crystal	space group	system	method	remark	result	measured
monoclinic ordered Ge0.25Si0.75O2	C2/m, #12	-	LDA	doubtful: it includes the strain energy of another functional's geometry	ΔH_f -2.88 eV/atom	-
rhombohedral Li2Cr3NbO8 (lithium chromium niobium oxide)	R-3m, #166	-	MACE-MPA-0 (machine-learned potential)	not the ground state; without LO-TO splitting	maximum zone-center phonon frequency (no LO-TO splitting) 622 cm^-1	-
GaVS4	Cmmm	-	RPBE	doubtful	density of states within about 0.2 eV of the Fermi energy 0.392 states/eV per atom	-
trigonal SrAl2Si2 (strontium aluminum silicide)	P-3m1, #164	-1% uniaxial deformation along [0001]	PW91	-	density of states within about 0.2 eV of the Fermi energy 0.139 states/eV per atom	-
trigonal Pb8SSe4Te3	P3m1, #156	-	GLLB-SC	-	theoretical bandgap 1.83 eV	-
monoclinic ZrPtS2Se2	P2/m, #10	-	PBE+D3(BJ)	-	ΔH_f -0.87 eV/atom	-
triclinic ordered Ge0.5Si0.5O2	P1, #1	ordered, space group P1, 25% unlike pairs	LDA	-	theoretical bandgap 3.88 eV	-
monoclinic Pb7S2Se5	C2/m, #12	-	PET-MAD-S 1.6 (machine-learned potential)	-	cell volume per atom 28.7 Å3/atom	-
tetragonal GaPO4	I-4, #82	-	PBEsol	-	cell volume per atom 14.1 Å3/atom	GaPO4 (P3121): volume 12.60 Å³/atom (173 K, diffraction)
trigonal YSc4BN6	P3m1, #156	at the lattice parameters of YGa4BN6	PBEsol	-	average nearest-neighbor distance 1.876 angstrom; mean Sc-site bond distance (CN = 4) 1.969 angstrom	-
BiSbS3	-	isolated sheet	PBE+D3(BJ)	doubtful: it includes the strain energy of another functional's geometry	ΔH_f -0.31 eV/atom	-
hexagonal Ti2CN	P-6m2, #187	-	r2SCAN	-	ΔH_f -1.36 eV/atom	-
Al6P3As2Sb	C2	+2.4% shear strain between [010] and [001]	PBE	-	electron effective mass 0.28 m_e	-
MgLa2TiO6	P4/mmm	-	r2SCAN	-	theoretical direct band gap 2.275 eV	-
monoclinic Mg2Hg2Se3Te	Pm, #6	-	PBEsol	-	ΔH_f -0.64 eV/atom	-
cuprite Cu2O	-	+2% uniaxial deformation along [110]	PBE	-	direction-averaged hole mass m_h (harmonic mean) 0.450 m_e; energy difference ΔE with respect to the unstrained lattice 0.408 meV atom⁻¹; applied uniaxial stress (σ > 0 for tension) 0.503 GPa	unstrained Cu2O (Pn-3m): hole mass 0.7 m_e
hexagonal AuCuAl2O4 (gold copper aluminum oxide)	P-6m2, #187	-	PBE	-	cell volume per atom 10.9 Å3/atom	-
orthorhombic Ga3PAsSb	Imm2, #44	-1.2% uniaxial deformation along [001]	PBEsol	-	cell volume per atom 23.5 Å3/atom	-
orthorhombic ordered Si0.5Ge0.5	Imm2, #44	-	SevenNet-0 (machine-learned potential)	-	bulk modulus B 70 GPa	-
CdSeMoO6	-	isolated sheet, +1.5% equibiaxial in-plane strain	r2SCAN	-	conduction band minimum below the vacuum level 5.14 eV	-
In2PAs	P3m1	-1.5% uniaxial strain along [0001], other dimensions held	PBEsol	-	theoretical direct band gap 0.182 eV	-
tetragonal LaCrO2S	P4/mmm, #123	-	PBEsol	not the ground state	magnetic moment 0.59 Bohr magnetons per atom	-
trigonal B5AlN6	P3m1, #156	-	PET-OMAD-S (machine-learned potential)	-	cell volume per atom 6.6 Å3/atom	-
NiAs-type MoN	P6_3/mmc, #194	ε_biax = +1% in the (0001) plane	PBEsol	-	cell volume per atom 9.9 Å3/atom	unstrained MoN (P63mc): volume 10.01 Å³/atom (diffraction)
triclinic Cs2Li2SiO4	P-1, #2	ε_biax = -3.6% in the (100) plane	r2SCAN	-	theoretical bandgap 4.77 eV	-
cubic intermetallic Ca3Ag8	Im-3m, #229	-	r2SCAN	-	mass per unit volume 6.698 g/cm^3; average nearest-neighbor distance 2.877 angstrom; a 9.916 angstrom; mean radius of the first coordination shell around the silver site 3.003 angstrom	-
cubic Zr4Co7Ge6 (zirconium cobalt germanide)	Im-3m, #229	-	PBE	-	cell volume per atom 14.4 Å3/atom	-
Cd3STe2	I-4m2	-	PBE	-	mass per unit volume 5.304 g/cm^3; average nearest-neighbor distance 2.735 angstrom; a 4.530 angstrom; c 19.05 angstrom; mean Cd-site bond distance (CN = 4) 2.770 angstrom	-
cubic Mg4PbSiO8	F-43m, #216	-	PBEsol+U	-	electron effective mass 0.24 m_e	-
monoclinic MgHfSi2O7	C2, #5	-	PBE	-	cell volume per atom 11.7 Å3/atom	-
monoclinic VSn2S2Se4	Cm, #8	+2.25% biaxial (001) strain at constant perpendicular cell length	PBE+D3(BJ)	-	average nearest-neighbor distance 2.553 angstrom; shortest V nearest-neighbour distance 2.307 angstrom; d_max from V to its first coordination shell 2.611 angstrom	-
Li2CuSb	F-43m	+2% biaxial strain in the (001) plane, other dimensions held	PBEsol	without LO-TO splitting	maximum zone-center phonon frequency (no LO-TO splitting) 348 cm^-1	-